DFT results

| compound | symmetry | case | method | remark | theoretical band gap [eV] | measured |
|---|---|---|---|---|---|---|
| HfWO$_{5}$ | Pm, #6 | biaxial ε$_{∥}$ = +1%, (001) plane | WC | - | 1.46 | - |
| Sc6SnGeS4 | C2/m | +2% uniaxial strain along [010] | r2SCAN | - | 0.00 | - |
| ordered In$_{0.5}$Ga$_{0.5}$P | P3m1, #156 | - | HSE06 | - | 1.47 | In0.5Ga0.5P (phase not stated): band gap 1.8 eV |
| Hf$_{5}$C$_{4}$S | R$\bar{3}$m, #166 | - | HSE06 | - | 0.00 | - |
| SrNi$_{2}$Ga$_{2}$ | I4/mmm, #139 | in the SrNi$_{2}$Si$_{2}$ lattice | LDA | - | 0.00 | - |
| BaAg$_{2}$MnSe$_{4}$ | I222, #23 | - | PBEsol+DMFT | - | 0.00 | - |
| Sn$_{2}$H$_{2}$Cl$_{4}$ | P2$_{1}$/c, #14 | at a pressure of 1 GPa | HSE06 | - | 4.30 | - |
| TaTe$_{2}$ | Pa$\bar{3}$, #205 | - | LDA | - | 0.00 | TaTe2 (C2/m): band gap 0 eV (metallic, no gap) |
| Ti$_{4}$AlN$_{3}$ | P6$_{3}$/mmc, #194 | - | r2SCAN | - | 0.00 | band gap 0 eV (a metal, no gap) |
| Ag$_{2}$MnSiSe$_{4}$ | I$\bar{4}$, #82 | - | PBEsol+DMFT | - | 1.58 | - |
| Sr$_{2}$LuFeO$_{6}$ | Fm$\bar{3}$m, #225 | biaxial ε$_{∥}$ = -2%, (001) plane | PBEsol | not the ground state | 0.20 | - |
| C$_{6}$H$_{6}$N$_{4}$O$_{2}$ | P$\bar{1}$, #2 | biaxial ε$_{∥}$ = -1.5%, (001) plane | LDA | - | 2.25 | - |
| H8Mn3P2O12 | P21/c | - | HSE06 | not the ground state | 4.71 | - |
| CsSiS$_{3}$ | P$\bar{1}$, #2 | - | PBE0 | - | 4.07 | - |
| chalcopyrite MgSiAs$_{2}$ | I$\bar{4}$2d, #122 | [100], [001] shear strain component = +0.75% | HSE06 | - | 1.84 | unstrained MgSiAs2 (I-42d): optical gap 1.83 eV (at an unstated temperature) |
| chalcopyrite CuGaSe2 | I-42d | - | WC | doubtful: the gap is so narrow that the bands may be crossed or inverted | 0.02 | band gap 1.63 eV |
| Fe$_{3}$Cu | Pm$\bar{3}$m, #221 | - | r2SCAN | - | 0.00 | - |
| Al$_{5}$InN$_{2}$As$_{4}$ | P3m1, #156 | - | WC | - | 0.00 | - |
| Ga$_{2}$Al$_{3}$PAs$_{4}$ | Imm2, #44 | in the In$_{2}$Al$_{3}$PAs$_{4}$ lattice | HSE06 | - | 1.63 | - |
| keatite (SiO2) | P43212 | - | DD-PBE0 | - | 10.15 | SiO2 (amorphous, fused silica): band gap 9.0 eV (298 K) |
| CoPd$_{2}$ | C2/m, #12 | opposite spins on successive (010) layers | HSE12s | - | 0.00 | - |
| TbCuAs$_{2}$ | P4/nmm, #129 | biaxial ε$_{∥}$ = -0.75%, (001) plane | PBEsol | - | 0.00 | - |
| L21 Ni$_{2}$FeAl | - | - | r2SCAN | - | 0.00 | - |
| BaAuBiSe3 | P21/m | - | HSE06 | - | 1.36 | - |